Simulation summary

| crystal | symmetry | case | functional | remark | result | expt. |
|---|---|---|---|---|---|---|
| CoNiGe₂ | P4/mmm | - | DFT (PBEsol) | - | total magnetic moment per atom 0.11 μ_B/atom | - |
| AlB2-type molybdenum diboride | - | - | DFT (PBEsol) | - | lowest q = 0 optical phonon frequency ν_opt (minus sign if imaginary) 296.4 1/cm | - |
| B₂NP | P3m1 | +2.4% axial strain in the [11̄00] direction | HSE06@PBE | - | computed lowest direct bandgap 1.526 eV | - |
| B2 AgCd | - | +2.4% axial strain in the [111] direction | DFT-LDA | - | average DOS within approximately ±0.2 eV of the Fermi level 0.252 states/eV per atom; average electron speed at the Fermi level 15.42 10⁵ m/s; unscreened plasma energy averaged over polarisation directions 9.436 eV; ω_p (basal plane) 9.414 eV; ω_p ∥ c 9.480 eV; orientation-averaged ρλ product 8.740 10⁻¹⁶ Ω m² | - |
| InAl2PAs2 | I-4m2 | - | PET-OMAD-S (machine-learned potential) | - | c44 41.09 GPa; ν (Hill average) 0.297; H_V (empirical estimate) 4.766 GPa; isotropic aggregate V_P 5.171 km s⁻¹; polycrystalline shear wave velocity 2.776 km s⁻¹; elastic Debye temperature θ_D 321.6 K | - |
| SnGeO₄ | Cmmm | - | PBE0@PBE | - | computed bandgap energy 3.51 eV | - |
| SnGe₄Pb | I4̄m2 | - | r2SCAN meta-GGA | - | average DOS within approximately ±0.2 eV of the Fermi level 0.092 states/eV per atom | - |
| cubic indium monophosphide | F4̄3m | - | PBE0 | - | computed bandgap energy 2.25 eV | band gap = 1.3 eV (300 K) |
| alpha-elemental tantalum | - | - | DFT (PBEsol) | - | average volume per atom 17.7 Å^3/atom | volume = 18.01 Å³/atom (diffraction) |
| GeSiC₂ | R3m | (112̄0) biaxial strain, ε = -2.4% | GFN1-xTB (tight binding) | - | energy difference ΔE with respect to the unstrained lattice 18.59 meV/atom; average of the two in-plane principal stresses (tension taken as positive) -10.48 GPa | - |
| HfTaC2 | P-6m2 | - | DFT-LDA | doubtful: it includes the strain energy of another functional's geometry | heat of formation -0.58 eV/atom | - |
| Ba₂ZnN₂ | I4/mmm | - | DFT (PBEsol) | - | G_VRH 25.23 GPa; VRH Young's modulus 66.36 GPa; c11 93.33 GPa; c12 33.31 GPa; c13 40.18 GPa | - |
| Na2Te | Fm-3m | - | DFT (PBEsol) | - | average volume per atom 31.7 Å^3/atom | volume = 32.42 Å³/atom (diffraction) |
| lanthanum oxide chloride | P4/nmm | at p = 3 GPa | DFT (PBEsol) | doubtful | directionally averaged hole effective mass (harmonic mean) 1.435 m_0 | - |
| NbIr | Pmma | - | DFT (PBEsol) | - | average DOS within approximately ±0.2 eV of the Fermi level 0.964 states/eV per atom; average electron speed at the Fermi level 4.242 10⁵ m/s | - |
| NaNCO | R3m | (112̄0) biaxial strain, ε = +2% | LAK | - | computed bandgap energy 4.62 eV | - |